Simulation summary

crystal	space group	system	method	result	experimental value
tin(II) selenide (SnSe)	-	(110) thin film, ~11 Å thick	PBEsol	lattice constant a 4.205 angstrom; b-axis lattice constant 5.947 angstrom; mean nearest-neighbor separation 2.857 angstrom; thickness d from the bottommost to the topmost atom 8.149 angstrom	-
Hf2P3I3	Pm, No. 6	-	PBE+D3(BJ)	lattice constant a 5.870 angstrom; b-axis lattice constant 3.805 angstrom; lattice constant c 9.084 angstrom; D_calc 6.846 g cm⁻³; mean nearest-neighbor separation 2.625 angstrom; ∠(a, c) of the conventional cell 96.85 degrees	-
α-lead difluoride	Pnma, No. 62	-	PBE	lattice constant a 6.570 angstrom; b-axis lattice constant 3.944 angstrom; lattice constant c 7.818 angstrom; D_calc 8.039 g cm⁻³; mean nearest-neighbor separation 2.439 angstrom; shortest interatomic distance 2.414 angstrom	a = 6.427, b = 3.891, c = 7.636 Å (diffraction, on the paper's own axes), density = 8240 kg/m³ (orthorhombic, 298 K)
GeSe	-	C substituting for Ge in a sheet, under +0.75% of biaxial strain in its plane, 1 in 16	LDA	lattice constant a 3.745 angstrom; b-axis lattice constant 10.16 angstrom; thickness d from the bottommost to the topmost atom 3.224 angstrom; doped-site bond distance d_avg, averaged over the 3 nearest neighbours 1.987 angstrom; change in the in-plane area per atom 0.000 %	-